Computed values

wurtzite cadmium(II) sulfide
functional: PBE0
computed Eg: 2.83 eV
observed: band gap = 2.58 eV (at 1.3 K)

chromium carbonyl (CrC6O6) (Pnma, #62)
functional: r2SCANh
computed Eg: 4.63 eV

lacunar spinel GaSe8V4 (F-43m, #216)
functional: LDA
computed Eg: 0.00 eV
observed: band gap = 0.17 eV (cubic lacunar spinel, single crystal, 300 K, infrared reflectivity)

Mg2Pb (Fm-3m), on the r2SCAN structure
functional: B3LYP
computed Eg: 0.61 eV

diindium tritelluride (In2Te3) (Imm2, #44)
functional: vdW-DF2
computed Eg: 0.00 eV
observed: In2Te3 (sphalerite, high-temperature, F-43m): band gap = 1.0 eV (298 K, approximate)

rhombohedral caesium germanium bromide
functional: LDA
computed Eg: 0.13 eV

Ca3Fe2O12Si3 garnet
functional: HSE06+D3
computed Eg: 4.03 eV

K3NaSe8Sn3 (P4/nbm, #125), on the r2SCAN+rVV10 structure
functional: G0W0@HSE06
computed Eg: 3.14 eV
observed: K3NaSe8Sn3 (tetragonal): band gap = 2.2 eV